| Crystal | Symmetry | Functional | Formation energy [eV per atom] | measured |
|---|---|---|---|---|
| monoclinic lithium zirconium oxide (Li₄Zr₃O₈) | C2/m, monoclinic | r2SCAN+rVV10 | -3.01 | - |
| orthorhombic chromium dioxide | Pnma, orthorhombic | r2SCANh | -2.05 | CrO2 (P42/mnm): formation enthalpy = -596.6 kJ/mol (298 K) |
| rhombohedral AuPSi | R3m, rhombohedral | r2SCAN+rVV10 | -0.21 | - |
| monoclinic Cu₂GeHgSTe₃ | Cm, monoclinic | HSE06 | -0.26 | - |
| NdNi4Cu | Cmmm | r2SCAN | -0.22 | - |
| hexagonal Zr-Al compound Zr₅Al₃ | P6₃/mcm, hexagonal | r2SCAN+rVV10 | -0.39 | Zr5Al3 (I4/mcm): formation enthalpy = -384 kJ/mol (Knudsen effusion) |
| rhombohedral silicon monotelluride | R3m, rhombohedral | optB86b-vdW | 0.17 | - |
| tetragonal tantalum nickel germanide (TaNi₉Ge₂) | P4/mmm, tetragonal | r2SCAN | -0.28 | - |